Computed values

[r2SCAN+SOC] vanadium nitride (VN) [P6_3mc], at p = 8 GPa: computed band gap = 0.00 eV [observed: VN (NaCl type, Fm-3m) at ambient pressure: band gap = 0 eV (a metal, no gap)]
[r2SCAN meta-GGA] CoNi3 intermetallic [P6_3/mmc]: computed band gap = 0.00 eV
[PBE+D3(BJ)] β-Si3N4, biaxially strained by -0.5% in the (10-10) plane: computed band gap = 4.23 eV [observed: unstrained Si3N4 (amorphous): band gap = 5.0 eV (298 K)]
[LAK] InScO3 [P3m1], on the lattice of YScO3: computed band gap = 2.33 eV
[PBE0@PBE] platinum tantalum selenide (Pt3Ta2Se8) [Pbam]: computed band gap = 1.93 eV
[r2SCAN meta-GGA] zirconium hafnium oxide (ZrHfO4) [P-4m2]: computed band gap = 4.79 eV
[GGA-PBE] Ta3B2Si [P-3m1], ε_[0001] = +0.8%, uniaxial: computed band gap = 0.00 eV
[GGA-PBEsol] Ti3Nb3C4Si2 [P3m1]: computed band gap = 0.00 eV
[HSEsol] Ag2Ga2SSe3 [P3m1], keeping the In2Ga2SSe3 lattice: computed band gap = 0.00 eV
[revTPSS] nickel chloride (NiCl2) [P4_2nm]: computed band gap = 0.56 eV [observed: NiCl2 (R-3m): band gap = 4.7 eV (single crystal, 100 K, photoconductivity)]
[GGA-PBEsol] LaSi2TaO8 [I-4m2]: computed band gap = 2.91 eV
[PBE0@PBE] cotunnite-type CaH2: computed band gap = 4.87 eV
[GLLB-SC] Sn4SSeTe2 [Pm], biaxially strained by -0.8% in the (001) plane: computed band gap = 1.20 eV
[SCAN] Ga3Al2InSb6 [Cm], +1.6% uniaxial strain along [100]: computed band gap = 0.00 eV
[HSEsol] GeO [Cmce]: computed band gap = 2.67 eV
[GGA-PBE] PtBiTe [P213], +0.5% biaxial strain in the (001) plane: computed band gap = 0.00 eV [observed: unstrained PtBiTe (pyrite type): band gap = 0 eV (a metal, no gap)]
[GGA-PBE] IrRu intermetallic [P4/mmm]: computed band gap = 0.00 eV
[GW (G0W0 from PBE)] MgO [Fm-3m], +1.6% biaxial strain in the (111) plane: computed band gap = 6.47 eV [observed: unstrained MgO (magnesia, Fm-3m): band gap = 7.8 eV]
[revTPSS] gallium aluminum nitride (GaAlN2) [P3m1], under biaxial strain of +1% in the (0001) plane, other dimensions fixed: computed band gap = 2.55 eV
[HSE06 hybrid DFT] YSc4InN6 [C2/m]: computed band gap = 1.86 eV
[GGA-PBE] cesium tin cadmium iodide (Cs2SnCdI6) [P4/m]: computed band gap = 0.72 eV
[HSEsol] PbCd4S4Se [I-4m2]: computed band gap = 1.84 eV
[vdW-DF-cx] copper manganese oxide (CuMnO2) [P-1], biaxially strained by +1.2% in the (100) plane: computed band gap = 0.50 eV
[PW91] Nb2CN [Pmmn], ε_[001] = +2%, uniaxial: computed band gap = 0.00 eV
[HSE03] 2H-CuInO2: computed band gap = 1.41 eV
[GGA-PBEsol] Mg3CdZn2O6 [Cm], +1.5% uniaxial strain along [010]: computed band gap = 1.30 eV
[vdW-DF] Zr2VCN2 [P-3m1] (remark: doubtful): computed band gap = 0.00 eV
[HSE06 hybrid DFT] SrTi2PbO6 [P4/mmm], at 2 GPa: computed band gap = 3.28 eV [observed: Pb0.5Sr0.5TiO3 (alloy): optical gap = 3.55 eV (film)]
[HSE06 hybrid DFT] InTaAs2Cl2 [Pm], under biaxial strain of +1.6% in the (001) plane, other dimensions fixed: computed band gap = 0.00 eV
[GGA-PBE] Ba2Hf2O5S [Pmmm], at p = 9 GPa: computed band gap = 2.16 eV
[r2SCAN meta-GGA] BaSnO2S [P4/mmm]: computed band gap = 0.00 eV
[WC] Sn2GeSi [P-4m2], ε_[110] = +0.5%, uniaxial: computed band gap = 0.00 eV